First-principles data

r2SCAN predicts that Sc3Zn2Al in Cmmm has a magnetic moment of 0.00 μB/atom.
r2SCAN predicts that UVN2 in Pnma has a mean atomic volume of 11.6 Å³/atom. As measured, UVN2 (Pnma) has a volume of 11.57 Å³/atom (diffraction).
r²SCAN+rVV10 gives BaSrCa2Te4 in P2/m a principal component of the electric field gradient at the barium site of -1.30 ×10²¹ V/m², a η of the EFG at Ba of 0.56, a Ba quadrupolar coupling constant CQ (absolute value) of 7.40 MHz, a highest nuclear quadrupole resonance frequency of barium of 3.89 MHz, a principal component of the electric field gradient at the strontium site of -0.69 ×10²¹ V/m² and a η of the EFG at Sr of 0.34.
r2SCAN gives Zr3Ti3SiAs2 in P-62m a real relative permittivity (n² − k²) at 633 nm of -7.4 and an Im(ε) at 633 nm of 25.